Calculated properties

DFT (PBE) gives YSc2In2N5 [P-1] (remark: doubtful: it includes the strain energy of another functional's geometry) a ΔE relative to the C2/m configuration of 7.601 meV/atom.

DFT (PBE) predicts that Cs2KGaF6 [Fm-3m] has a ν (Hill average) of 0.286, a longitudinal acoustic velocity (polycrystalline average) of 3.642 km s⁻¹, a speed of sound (shear waves, polycrystal) of 1.993 km s⁻¹ and a θD from elastic constants of 246.8 K.

DFT (PBEsol) gives ordered Sn0.8Ge0.2S0.6Te0.4 [Cm] (uniaxial strain ε = +3% along [010]) an E_strained − E_unstrained of 4.223 meV/atom and a σ_uniaxial (tensile > 0) of 1.741 GPa.

HSE06@PBE predicts that ordered Ge0.5Si0.5O2 [I41md] has a calculated minimum vertical band gap of 5.316 eV.

SevenNet-l3i5 (machine-learned potential) predicts that BaSrHfSnO6 [I-4] has a lowest zone-center optical phonon frequency (negative if imaginary) of -40.10 cm^-1.

In experiments on SiC (P3m1), the volume is 10.35 Å³/atom (diffraction). MEAM (force field) predicts that 21R-SiC has a volume per atom of 10.4 Å³/atom.

MACE-MPA-0 (machine-learned potential) gives ordered ZrNiGe1.5Si0.5 [Pm] a lowest zone-center optical phonon frequency (negative if imaginary) of 64.85 cm^-1.

As measured, unstrained MnAu2 (tetragonal, I4/mmm) has a saturation moment per atom of 1.13 μB (in a saturating field, field-induced ferromagnetic state, fields up to 300 kOe, pulsed-field magnetization). rSCAN predicts that MnAu2 [I4/mmm] (+1.6% (001) biaxial strain) has a total magnetic moment per atom of 1.41 Bohr magnetons per atom.

DFT (PBE) predicts that rocksalt YS [Fm-3m] (P = 1 GPa) has an electronic DOS in a window of about ±0.2 eV centered on the Fermi energy of 0.455 states/eV per atom and a Fermi-surface average of vF of 8.733 10⁵ m/s.

Measurements on unstrained RbOs2O6 (Fd-3m) find a volume of 14.34 Å³/atom (2 K, diffraction). MACE-MPA-0 (machine-learned potential) predicts that RbOs2O6 β-pyrochlore (-1.5% (001) biaxial strain) has a volume per atom of 14.7 Å³/atom.

vdW-DF-C09 predicts that InGaAl5As7 [Cm] (+2% strain along [010], no Poisson relaxation) has a mh* (harmonic average over directions) of 0.186 m_e.

MACE-MPA-0+D3(BJ) (machine-learned potential) gives ZnIn6SiN8 [Pm] a ΔHf of -0.16 eV atom⁻¹.

DFT (PBE) gives BaNi2GaSi [I4mm] an electronic DOS in a window of about ±0.2 eV centered on the Fermi energy of 0.502 states/eV per atom.

In experiments on unstrained PtFe3 (Cu3Au type, Pm-3m), the ordered moment is 2.7 μB (for Fe, 4.2 K, atomically ordered). DFT (PBEsol) gives PtFe3 [P4/mmm] (cell parameters taken from MnFe3) an electronic DOS in a window of about ±0.2 eV centered on the Fermi energy of 1.311 states/eV per atom, a Fermi-surface average of vF of 2.432 10⁵ m/s, a spin polarisation near the Fermi level of -13.88 % and a largest local magnetic moment (spin contribution) of 2.111 μ_B.

HSE06@PBE predicts that ordered Ba0.5Ca0.5HfO3 [Pm] has a calculated minimum vertical band gap of 5.686 eV.

LAK predicts that MoTiSe2Te2 [P3m1] has an electronic DOS in a window of about ±0.2 eV centered on the Fermi energy of 0.210 states/eV per atom.